Computed values

According to r2SCAN+rVV10, BaSnO2 (P4mm) has a bulk modulus of 62 GPa.
According to HSEsol, ordered Zr0.25Hf0.75O2 (C222) has a computed band gap of 5.78 eV.
At the PBE0 level, tetragonal PbTiO3 (P4mm) (at 4 GPa) shows a computed smallest direct gap of 3.940 eV.
According to PBE, ordered NaTa0.5Nb0.5O3 (R3) has a computed band gap of 2.72 eV.
At the SevenNet-l3i5 (machine-learned potential) level, KSn4P3O12 (R3c) (biaxial ε_∥ = -1.2%, (0001) plane) (remark: doubtful: this method may have relaxed the cell to another structure than the given one) shows an energy relative to the unstrained cell of 0.492 meV/atom and a mean in-plane stress, positive in tension of -0.352 GPa.
At the PET-OMat-S (machine-learned potential) level, cuprous oxide (Pn-3m) shows a volume of 13.1 Å³/atom. Experimentally, it has a volume of 12.97 Å³/atom (diffraction).
According to HSE06@PBE, a sheet of BSb has a computed band gap of 0.58 eV.
According to PET-OMat-S (machine-learned potential), zinc blende silver iodide (remark: without LO-TO splitting) has a highest zone-center phonon of 89 cm-1. Experimentally, AgI (P63mc) has a highest zone-centre phonon of 112 cm⁻¹ (nanostructure, Raman scattering).
At the PBE+D3(BJ) level, Se (P3121) (+2% biaxial strain in the (0001) plane) shows a strain normal to the (0001) plane of -1.038 %.
At the PBEsol level, MoCd3 (Pm-3m) shows a volume of 18.1 Å³/atom.
At the PBE level, ordered Mg0.5Zn0.5Ga2O4 (F-43m) (biaxial ε_∥ = -1.2%, (110) plane) shows an energy relative to the unstrained cell of 3.307 meV/atom and a mean in-plane stress, positive in tension of -3.852 GPa.
According to HSE06, LiCuIn2Te4 (I-4) (+3% biaxial strain in the (001) plane) has a computed smallest direct gap of 1.339 eV.
According to PBE, ordered Ga0.8Al0.2P (I-4m2) has a static dielectric constant of 12.3.
At the PBE level, TaNb5C5 (Cm) shows a density of states within about 0.4 eV of the Fermi level of 0.349 states/eV per atom.
According to PBE+U, Cs4SrNi3F12 (R-3m) has a lattice constant a of 6.394 Å and a lattice constant c of 31.02 Å.
At the PBE+D4 level, ordered AlSe0.5S0.5 (P-6m2) shows a volume of 22.9 Å³/atom.
At the PBE level, titanium orthosilicate (Cmmm) ((010) biaxial strain, ε_∥ = +1.6%, ε_⊥ = 0) shows an energy relative to the unstrained cell of 9.974 meV/atom and a mean in-plane stress, positive in tension of 10.80 GPa.
At the MACE-MPA-0+D3(BJ) (machine-learned potential) level, AlBiO3 (R-3) (biaxial ε_∥ = -1.2%, (0001) plane) shows an energy relative to the unstrained cell of 2.381 meV/atom and a mean in-plane stress, positive in tension of -2.261 GPa.
According to RPBE, a 2D sheet of ordered Cd0.75Zn0.25Br2 has an ionization potential of 6.93 eV.
According to PBEsol, RuCo3GeSi3 (R3) has a magnetic moment of 0.11 μB/atom.
At the PBE level, Nb2VCo6Ni3 (P63mc) shows a magnetic moment of 0.64 μB/atom.
At the HSE06@PBE level, Al2InN3 (Cmc2_1) ((001) biaxial strain, ε_∥ = +3%, ε_⊥ = 0) shows a computed band gap of 2.83 eV.
At the PET-OMAD-S+D3(BJ) (machine-learned potential) level, ordered AlSe0.75S0.25 (P3m1) shows an elastic constant C44 of 14.23 GPa and a Poisson's ratio (Hill average) of 0.254.
At the WC level, Cs2MnSe2 (Ibam) shows a largest spin moment on one atom of 4.130 μB.